compound	symmetry	system	measured	functional	remark	mean atomic volume [A^3/atom]
In2Sr	I4_1/amd, #141	-	-	PET-MAD-S 1.6 (machine-learned potential)	-	32.1
cubic cadmium(II) selenide	F-43m, #216	[111] axis strained uniaxially by -0.8%	unstrained CdSe (P63mc): volume = 28.05 Å³/atom (diffraction)	Stillinger-Weber (force field)	-	27.6
CuSe2Y	P3m1, #156	-	-	PET-OMat-S (machine-learned potential)	doubtful: it relaxed to a cell whose proportions differ from the given one's by over 8%	29.5
Hg2SeTe2Zn	P3m1, #156	-	-	PET-OMat-S (machine-learned potential)	-	32.4
titanium(III) nitride	P6_3/mmc, #194	initially P63/mmc	TiN (Fm-3m): volume = 9.51 Å³/atom (diffraction)	LDA	-	10.7
HfGe3Zr4N2	Fmmm	-	-	PBEsol	-	17.1
ordered Ba0.5Ca0.5ZrO3	Imm2, #44	-	-	r2SCAN	-	14.0
Rh3SbZn2	P-3m1, #164	-	-	PET-OMat-S (machine-learned potential)	-	15.0
AlInLaY	F-43m, #216	-	-	PBEsol	-	26.1
Bi2CoO6	P-31m, #162	[0001] axis strained uniaxially by +0.8%	-	r2SCAN	-	12.6
V5Ni	Cmmm	-	-	HISS	-	12.5
ordered K0.5Li0.5MgAs	P4mm, #99	-	-	LDA	-	23.1
NaRbAu2	P4/mmm	-	-	PBEsol	-	26.2
N4TaTiZr2	Pmm2, #25	-	-	PBEsol	-	10.8
AlB4N5	Imm2, #44	ε_biax = +1% in the (001) plane	-	r2SCAN	-	6.8
ZnGeS2	P3m1	-	-	LDA	-	19.2
C54 titanium digermanide	Fddd, #70	ε_biax = -0.5% in the (001) plane	unstrained TiGe2 (Fddd): volume = 15.97 Å³/atom (diffraction)	optB86b-vdW	-	16.0
Sn2Ge3C	P3m1	-	-	r2SCAN	-	22.5
AlGa6La	P4/mmm, #123	-	-	HISS	-	20.0
Sb2Se5Sn	P1, #1	-	-	PET-OMAD-S+D3(BJ) (machine-learned potential)	-	28.2
F2INa3	P-3m1, #164	-	-	HSE06	-	18.9
B4NP3	Imm2, #44	-	-	rVV10	-	14.9
B1 lead monotelluride	-	[110] axis strained uniaxially by +2.25%	unstrained PbTe (Fm-3m): volume = 33.60 Å³/atom (diffraction)	N12	-	34.4
AgAuSn	R-3m, #166	-	-	r2SCAN	-	21.8
AuBi4In3	I-42m, #121	-	-	vdW-DF	-	41.5
ordered W0.5Mo0.5O2	R3m, #160	-	-	rVV10	-	11.6
S2Se4SnTi2	P3m1, #156	-	-	r²SCAN+D3(BJ)	-	22.4
Al5P3AsSb	R3m	-	-	r2SCAN	-	22.6
Al3AsInN3	R3m, #160	ε_biax = +1.5% in the (0001) plane	-	PBEsol	-	14.4
AsBiPSbTi4	P2/m, #10	ε_biax = -3% in the (001) plane	-	r2SCAN	-	18.6
Ga2S2Te	I41md	+1.5% uniaxial strain along [100]	-	WC	-	25.6
EuLaPo2	P4/mmm, #123	-	-	HSEsol	-	35.7